When NbAuAl (I4mm) is calculated with r2SCAN meta-GGA, the volume is 17 Å³ per atom.
When rhombohedral BSiPN4 (No. 146) (+4.5% isotropic strain within the (10-10) plane) is calculated with r²SCAN+D4, the volume is 12 Å³ per atom.
When orthorhombic VClBr3 (No. 31) (at 1 GPa) is calculated with r²SCAN+rVV10, the volume is 29 Å³ per atom.
We ran HSE06 hybrid DFT on tetragonal ordered Mg0.5Cd0.5Pt (No. 139) and found that its volume is 16 Å³ per atom.
When Rh2CdAu3Zn6 (I4mm) is calculated with r²SCAN+SOC, the volume is 15 Å³ per atom.
When monoclinic Sn3HgPb2S6 (No. 12) is calculated with HSEsol, the volume is 25 Å³ per atom.
We ran r2SCAN meta-GGA on Au6Ag (P4/mmm) and found that its volume is 19 Å³ per atom.
We ran DFT-LDA on tetragonal RuAlAs (No. 129) and found that its volume is 16 Å³ per atom.
We ran DFT (PBEsol) on monoclinic La4S2TeSeH4 (No. 12) (-0.75% isotropic strain within the (010) plane) and found that its volume is 19 Å³ per atom.
We ran BEEF-vdW on cubic InCuIrZr (No. 216) and found that its volume is 17 Å³ per atom.
We ran DFT (PBEsol) on orthorhombic B2PAs (No. 26) (+1.2% isotropic strain within the (001) plane) and found that its volume is 13 Å³ per atom.
When monoclinic Au5Pt (No. 12) is calculated with HSE12, the volume is 17 Å³ per atom.
When K2PtS2 (Immm) (+3% biaxial strain in the (010) plane) is calculated with r2SCAN meta-GGA, the volume is 25 Å³ per atom. Experimentally, unstrained K2PtS2 (Immm) has a volume of 23.82 Å³/atom (diffraction).
When Rb2PtP2 (Cmcm) is calculated with r2SCAN meta-GGA, the volume is 29 Å³ per atom.
When cubic Ni4RhTa (No. 216) (+1.5% isotropic strain within the (001) plane) is calculated with r²SCAN+rVV10, the volume is 12 Å³ per atom.
When Sb6S3Se2Te4 (Cm) (at 4.5 GPa) is calculated with optB88-vdW, the volume is 28 Å³ per atom.